Crystal  Symmetry  System  Theory  Electron affinity [eV]  expt.
CdP2  Pna21  (010) surface, 5.5 Å film  DFT (PBE)  3.60  -
α-O<sub>5</sub>V<sub>2</sub>(010) slab  -  11.6 Å thick film  DFT (PBEsol)  5.44  O5V2 (Pmmn): electron affinity 6.46 eV
ordered Mg<sub>0.5</sub>Zn<sub>0.5</sub>O(010) slab  C2/m  6.0 Å thick film  vdW-DF-cx  3.45  -
2H-MoTe<sub>2</sub>  -  2D slab, thickness 1 layer  DFT (PBEsol)  3.83  MoTe2 (P63/mmc): electron affinity 4.14 eV (film, 5.6 nm, UPS valence edge combined with the Tauc gap)
alumotantite (AlO<sub>4</sub>Ta)  -  (010) facet, 16.9 Å thick film  PBE0@PBE  2.81  -
sodium cobalt fluoride (NaCoF<sub>4</sub>)  Cmmm  (010) facet, 3.6 Å thick film  DFT (PBEsol)  6.63  -
ordered Ge<sub>0.25</sub>Si<sub>0.75</sub>(11-20) slab  R3m  hydrogen-terminated film, 3.9 Å thick  HSE06@PBE  2.61  -
magnesium telluride (MgTe)  -  (10-10) thin film, thickness: approx. 12 Å  HSE06@PBE  3.12  -